Simulation summary

Calculations on NiPtZn$_2$ (Pnma, no. 62) with r²SCAN+rVV10 yield a density of 12.50 g/cm³, an energy above competing phases of 40 meV/atom, a cohesive energy of 4.01 eV/atom and a states at Fermi level of 0.39 per eV per atom. Calculations on MgVO$_3$ (R3c, no. 161) with r²SCAN yield a largest atomic moment of 0.77 μB and a magnetisation of 0.24 T. With r²SCAN, we obtain for CaLu$_3$N$_3$ (Pm-3m, no. 221) (no spin) a volume of 15.7 Å³/atom. With r²SCAN+rVV10, we obtain for RbNaV$_2$O$_6$ (C2/c, no. 15) a density of 3.35 g/cm³, an energy above competing phases of -4 meV/atom and a cohesive energy of 5.44 eV/atom. Calculations on NiCuAl3 (P21/m) with r²SCAN yield a formation energy of -0.45 eV/atom. With r²SCAN+U, we obtain for KNiCoF6 (P4/nmm) a largest atomic moment of 3.07 μB, a magnetisation of 0.00 T and a lead of parallel spins over the best other order of -134 meV per magnetic atom. With GGA-PBE, we obtain for Sc$_2$Fe$_3$Co (R-3m, no. 166) a volume of 14.2 Å³/atom. With r²SCAN, we obtain for TiBeGe (P63/mmc) a formation energy of -0.46 eV/atom. Calculations on Rh$_2$TiAl (Fm-3m, no. 225) with the RPA on formation and cohesion (on PBE's orbitals) yield a formation energy by the RPA of -1.00 eV per atom and a cohesive energy by the RPA of 5.65 eV per atom. With HSE, we obtain for CsBa$_2$LuPa$_2$O$_9$ (P-3m1, no. 164) a theoretical least direct gap of 5.29 eV. With r²SCAN, we obtain for LiSc$_2$CoSi$_2$ (P-62m, no. 189) (no spin) a volume of 15.7 Å³/atom. Calculations on Li$_3$VO$_4$ (I-42m, no. 121) with r²SCAN yield a formation energy of -2.54 eV/atom. With r²SCAN+U, we obtain for LiCdVF$_6$ (P-31c, no. 163) a density of 4.34 g/cm³ and an energy above competing phases of 1 meV/atom. Calculations on Ti$_2$Ta$_2$VC$_5$ (I4/mmm, no. 139) with r²SCAN yield a largest atomic moment of 0.68 μB, a magnetisation of 0.00 T, a size of the spin polarisation at Fermi level of 0.0 % and a lead of parallel spins over the best other order of -1 meV per magnetic atom. Calculations on Gd$_2$BeO$_4$ (Pnma, no. 62) with r²SCAN yield a density of 6.82 g/cm³, an energy above competing phases of 28 meV/atom and a cohesive energy of 6.80 eV/atom. Calculations on Rb$_2$K$_4$O$_3$ (C2/m, no. 12) (ion: K, by: vacancy) with the learned potential PET-MAD (on structures that it relaxed and DFT didn't) yield a migration barrier for K by vacancies, by a learned potential of 0.20 eV. With r²SCAN, we obtain for SrU2O6 (P3112) (no spin) a formation energy of -3.42 eV/atom. Calculations on Ho$_5$Tl$_3$ (C2/c, no. 15) with r²SCAN (remark: 4f moments left out) yield a magnetic moment of 0.00 μB/atom. Calculations on K$_2$Mg$_2$AsP (P4/nmm, no. 129) with r²SCAN+rVV10 yield a density of 2.53 g/cm³, an energy above competing phases of 2 meV/atom and a cohesive energy of 2.85 eV/atom. Measurements on SrRh2B2 (Fddd) find a volume of 15.02 Å³/atom (diffraction). With GGA-PBE, we obtain for SrRh2B2 (Fddd) a volume of 15.3 Å³/atom. With PBE linear response, we obtain for CsMnO$_2$ (I-42d, no. 122) (transition: Curie) a Curie-Weiss temperature by linear response of -258 K. Calculations on ScCoAs (Pnma, no. 62) with GGA-PBE yield a density of 6.54 g/cm³, an energy above competing phases of 9 meV/atom, a cohesive energy of 4.95 eV/atom and a states at Fermi level of 0.63 per eV per atom. With r²SCAN+rVV10, we obtain for BeScSiO$_4$(OH) (P2$_1$/c, no. 14) a magnetic moment of 0.00 μB/atom. With r²SCAN, we obtain for LiFe$_6$PdN$_2$ (P4/mmm, no. 123) a formation energy of -0.17 eV/atom.